Computed values

## C9H8BrNO2 [#2]
r2SCAN+D3(BJ) results
V/N: 10.2 Å³/atom
experiment: volume = 11.08 Å³/atom (296 K, diffraction)

## Pt3Rh3Al2 [Pmmm]
PET-OMat-S (machine-learned potential) results
V/N: 14.5 Å³/atom

## barium copper oxide (BaCu2O3) [#65], -0.5% biaxial strain in the (001) plane
SevenNet-0 (machine-learned potential) results
V/N: 15.4 Å³/atom

## FeSeO4 [Cmcm]
CHGNet 0.3.0 (machine-learned potential) results
remark: not the ground state; doubtful: it relaxed to a cell whose proportions differ from the given one's by over 8%
V/N: 12.2 Å³/atom

## TaScN2O [#99], at 10 GPa
PBEsol results
V/N: 12.3 Å³/atom

## carbon disulphide [#136]
r2SCAN+D3(BJ) results
V/N: 26.9 Å³/atom

## Fe3Ir8 intermetallic [#12]
r2SCAN results
remark: doubtful
V/N: 13.7 Å³/atom

## indium gallium telluride (InGa3Te4) [#160]
HSE06+D3 results
V/N: 32.3 Å³/atom

## Au2InGa2 intermetallic [#194]
CHGNet 0.3.0 (machine-learned potential) results
V/N: 21.1 Å³/atom

## Sc4PdPt2Ga intermetallic [#166]
PBEsol results
V/N: 17.6 Å³/atom

## Al5GaP5As [#156], -1.2% biaxial strain in the (0001) plane
PET-OMAD-S (machine-learned potential) results
V/N: 20.4 Å³/atom

## Sb2Te3 [R-3m], +1.5% biaxial strain in the (10-10) plane
rev-vdW-DF2 results
V/N: 32.4 Å³/atom